Calculated properties

rev-vdW-DF2 run on SnCdSTe in R3m finished: volume = 26.2 A^3/atom
MACE-MPA-0 (machine-learned potential) run on Zr₆HfGeO₁₆ in C2 finished: enthalpy of formation = -3.32 eV/atom
HSE06 run on hafnium tin oxide (HfSnO₄) in P4̄m2, at 5 gigapascals finished: calculated bandgap = 3.44 eV
PBE run on scandium titanium nitride (ScTiN₂) in P4/mmm, P4/mmm configuration, 22% heteroatomic pairs finished: enthalpy of formation = -1.82 eV/atom
PET-OMat-S (machine-learned potential) run on ordered AuCl₀.₅I₀.₅ in R3̄m finished: volume = 24.6 A^3/atom
PBEsol run on intermetallic PtAl₄ in Ccce finished: average DOS within approximately ±0.4 eV of the Fermi level = 0.397 states/eV per atom
PET-OMat-S (machine-learned potential) run on scandium yttrium nitride (Sc₂YN₃) in P3̄m1 finished: enthalpy of formation = -1.86 eV/atom
PET-OMAD-S (machine-learned potential) run on PbSi₃CGe₃ in Pmm2, biaxially strained by +2% in the (100) plane finished: volume = 19.7 A^3/atom
PBE run on niobium tin sulfide (NbSn₃S₈) in R3̄m finished: softest optical mode frequency at q = 0 (negative if unstable) = -61.13 cm^-1
MACE-MPA-0 (machine-learned potential) run on strontium titanium niobium oxide (Sr₂TiNbO₆) in P4/mmm finished: enthalpy of formation = -3.11 eV/atom
PBE run on NaP₂BiSe₆ in P2₁, biaxially strained by +1% in the (001) plane finished: longest Bi–X distance (X = first-shell neighbor) = 3.234 Å, perpendicular strain ε⊥ along the (001) normal = -0.910 %
PBEsol run on Sb₂SeTe₂, freestanding sheet, -0.5% in-plane biaxial strain finished: calculated bandgap = 0.62 eV
SevenNet-l3i5 (machine-learned potential) run on potassium copper iodide (KCuI₃) in P6₃/mmc (remark: without LO-TO splitting) finished: highest optical phonon frequency at Γ = 123 cm^-1
r²SCAN run on Cd₃MnAs₂I₂ in P3m1, FM ordering finished: magnetic moment per atom = 0.62 Bohr magnetons per atom
PBEsol run on YScO3 in R32 finished: unit cell dimension a = 5.552 Å, lattice constant c = 14.48 Å, mass density = 4.686 g/cc, mean nearest-neighbour (NN) spacing = 2.144 Å [lab value: YScO3 (perovskite, Pnma): density = 4.931 g/cm³ (from unit-cell volume)]
MS2 run on PtSSe, sheet, -1% biaxial strain in its plane finished: strain energy = 2.774 meV atom⁻¹, average in-plane stress σ2D (+ tensile, − compressive) = -1.094 N/m
PBE+D3(BJ) run on NbW₃S₃Se₅ in Pm, biaxially strained by +1.2% in the (001) plane finished: average DOS within approximately ±0.4 eV of the Fermi level = 0.242 states/eV per atom, strain energy = 3.943 meV atom⁻¹, mean in-plane stress σ∥ (positive = tensile) = 2.783 GPa
PBEsol run on yttrium scandium indium nitride (Y₂Sc₂InN₅) in R3m, under uniaxial strain of -2.25% in the [0001] direction, other dimensions fixed finished: electron effective mass = 0.34 m0
PBEsol+D3(BJ) run on Sb2SSeI2, sheet finished: conduction band minimum below the vacuum level = 4.19 eV
PBE run on B2 AuMg finished: elastic modulus C44 = 49.84 GPa, Poisson's ratio (Voigt–Reuss–Hill average) = 0.339, polycrystalline P-wave velocity = 3.465 km s⁻¹, vt (polycrystal) = 1.712 km s⁻¹, Debye temperature from elastic constants = 218.2 K
PBE run on niobium carbide (NbC) in Fm3̄m, using the HfC cell parameters finished: elastic modulus C44 = 148.4 GPa, Poisson's ratio (Voigt–Reuss–Hill average) = 0.168, polycrystalline P-wave velocity = 7.387 km s⁻¹, vt (polycrystal) = 4.666 km s⁻¹, Debye temperature from elastic constants = 656.4 K [lab value: unstrained NbC (NaCl type, Fm-3m): Debye temperature = 637 K (298 K, diffraction, X-ray Debye-Waller factors); unstrained NbC (fcc, Fm-3m): Poisson's ratio = 0.21; unstrained NbC (rock salt, Fm-3m): C44 = 150 GPa (single crystal)]
PET-MAD-S 1.6 (machine-learned potential) run on ordered Ge₂.₅Sn₀.₅N₄ in I4̄ finished: volume = 11.9 A^3/atom
r²SCAN run on face-centered cubic Rh finished: DOS at EF = 1.234 states/eV per atom, mean magnitude of the group velocity on the Fermi surface = 6.428 10⁵ m/s, G_VRH = 165.9 GPa, polycrystalline Young's modulus (Hill) = 416.4 GPa, elastic modulus C11 = 451.6 GPa, elastic modulus C12 = 199.0 GPa [lab value: shear modulus = 148.9 GPa (polycrystal, 293 K), Young's modulus = 378 GPa (fcc, 293 K, dynamic), C11 = 412.6 GPa (single crystal, 300 K), C12 = 194 GPa (single crystal)]
r²SCAN run on KMgBi in P4/nmm finished: softest optical mode frequency at q = 0 (negative if unstable) = 57.69 cm^-1
r²SCAN run on tantalum molybdenum nitride (TaMo₃N₄) in C2/m finished: average DOS within approximately ±0.2 eV of the Fermi level = 0.407 states/eV per atom
PBEsol run on lanthanum ruthenium arsenide (LaRu₂As₂) in I4/mmm finished: mass density = 8.918 g/cc, mean nearest-neighbour (NN) spacing = 2.591 Å, unit cell dimension a = 4.175 Å, lattice constant c = 10.49 Å, mean distance d_avg of the 16 nearest atoms from the La site = 3.308 Å [lab value: a = 4.182, c = 10.59 Å (295 K, powder X-ray diffraction)]
LDA run on ordered Cd₀.₅Zn₀.₅S in R3̄m finished: calculated bandgap = 0.00 eV
PBE run on NaScHf2O6 in I-42m finished: enthalpy of formation = -3.13 eV/atom
RPBE run on In5AlP6 in Cm finished: hole effective mass (harmonic mean over directions) = 0.203 m0
optB88-vdW run on CaBGeC in P4/nmm finished: calculated bandgap = 0.00 eV
MACE-MPA-0 (machine-learned potential) run on scandium aluminum oxide (ScAlO₃) in R32 finished: volume = 10.3 A^3/atom [lab value: ScAlO3 (Pnma): volume = 9.30 Å³/atom (293 K, diffraction)]
PBEsol run on ordered Sn₀.₁Ge₀.₉ in R3m finished: volume = 24.0 A^3/atom